First-principles data

With DFT (PBEsol), we obtain for divanadium trioxide in #166 a volume per atom of 18.1 Å³/atom. Measurements on V2O3 (R-3c) find a volume of 9.86 Å³/atom (diffraction).

Calculations on SnGeSi2O8 in #5 (+2% biaxial strain parallel to (010)) with r2SCAN meta-GGA yield a volume per atom of 15.6 Å³/atom.

Calculations on K4SnS4 in #215 with DFT-LDA yield a volume per atom of 28.0 Å³/atom.

Calculations on HfCo6Ge4Si2 in #187 with AM05 yield a volume per atom of 12.3 Å³/atom.

Calculations on In5PAs4 in #82 with r2SCAN+D3(BJ)-ATM yield a volume per atom of 27.6 Å³/atom.

With DFT (PBEsol), we obtain for Ga2PSb in #160 a volume per atom of 24.2 Å³/atom.

With MACE-MPA-0 (machine-learned potential), we obtain for LiNiAl2 in #225 a volume per atom of 12.6 Å³/atom.

Calculations on PtAgCu in #44 (at p = 3 GPa) with PET-OMat-S (machine-learned potential) yield a volume per atom of 14.8 Å³/atom.

Calculations on tripotassium phosphide in #194 with CHGNet 0.3.0+D3(BJ) (machine-learned potential) yield a volume per atom of 34.1 Å³/atom.

Calculations on TaW3S4Se4 in P3m1 (-1% uniaxial strain along [1-100]) with PBE+D3(BJ) yield a volume per atom of 18.8 Å³/atom.

With r2SCAN+D3(BJ), we obtain for AgAsSe2 in #166 (at p = 1.5 GPa) a volume per atom of 20.6 Å³/atom. Measurements on AgAsSe2 (R-3m) at ambient pressure find a volume of 22.54 Å³/atom (diffraction).

With DFT (PBE), we obtain for marcasite ferrous disulfide in #58 (+2% biaxial strain parallel to (001)) a volume per atom of 14.0 Å³/atom. Measurements on unstrained FeS2 (Pnnm) find a volume of 13.61 Å³/atom (diffraction).

Calculations on GeHf5N8 in #6 with SevenNet-0 (machine-learned potential) yield a volume per atom of 15.3 Å³/atom.

Calculations on Ga3PO7 in #160 with GFN1-xTB (tight binding) yield a volume per atom of 11.8 Å³/atom. Experimentally, it has a volume of 11.06 Å³/atom (293 K, diffraction).

Calculations on ThPt2Si2 in I4/mmm with DFT-LDA yield a volume per atom of 17.4 Å³/atom.

Calculations on zinc metasilicate in #72 (-2% biaxial strain parallel to (100)) with DFT (PBEsol) yield a volume per atom of 13.4 Å³/atom. As measured, unstrained ZnSiO3 (C2/c) has a volume of 11.05 Å³/atom (diffraction).